Calculations on tetragonal NaAlSiO4 in I-4 with DFT (PBEsol) yield a crystallographic density Dx of 2.53 g/cm^3. In experiments on NaAlSiO4 (nepheline, hexagonal, P63), the density is 2.619 g/cm³.

With HSE06 hybrid DFT, we obtain for K2Zn(CO3)2 in C2/m a calculated direct gap Eg^dir of 5.19 eV.

With perturbation theory (r2SCAN), we obtain for tetragonal CuGaI4 in I-4 (temperature: 300, bands: hse06, carriers: holes, doping: 19) an AMSET input high-frequency relative permittivity of 4.9.

With r2SCAN+rVV10, we obtain for hexagonal Cs2PdPb6 in P-62m a maximum plasma energy ħω_p of 4.59 eV and a maximum-to-median ratio of the three principal plasma frequencies of 4.1.

With r2SCAN meta-GGA, we obtain for FeSbO4 in Cmmm a volume of 11.1 A^3/atom.

Calculations on tetragonal NiPd2Zn4Ga in I4/mcm with a learned potential, Reuss's bound at 300 K, on a structure that the potential relaxed and DFT didn't yield a MLFF Reuss bound on the bulk modulus at T = 300 K of 119.1 GPa.

With r2SCAN+rVV10, we obtain for orthorhombic ZrSCl in Cmcm a magnetic moment of 0.00 μB/atom.

With HSE06+D3, we obtain for CdSe in Fm-3m a volume of 21.9 A^3/atom. When CdSe (P63mc) is measured, the volume is 28.05 Å³/atom (diffraction).

With isotropic Eliashberg theory in PBEsol, we obtain for rhombohedral Ba3Pd2 in R3m a superconducting critical temperature Tc from the isotropic Eliashberg equations of 0.0 K.

With DFT (PBEsol), we obtain for tetragonal LiTi2TcIn2 in P4/mmm an electron-phonon-coupling-weighted log-average phonon energy of 12.9 meV, a London magnetic penetration depth of the defect-free crystal of 71 nm, a clean-limit coherence length of 150 nm, a relative spread of the superconducting gap Δk across the Fermi surface of 100 %, a twice the first moment of the Eliashberg function α²F(ω) of 221 meV² and a μ₀H_c(0 K) of 24 mT.

Calculations on rhombohedral Li5Pt3Sb3 in R3m with r2SCAN meta-GGA yield a volume of 17.6 A^3/atom.

Calculations on monoclinic TaWAs4 in Cm (wavelength: 633, thickness: 10) with r2SCAN meta-GGA yield a minimum plasma energy over polarizations of 2.68 eV, a reflectance R at λ = 633 nm of 45 %, a quasi-static Q_LSPR (−ε1/ε2) at 633 nm of 0.00, a L* of 74, a CIELAB a* of -1 and a b* value of 0.00.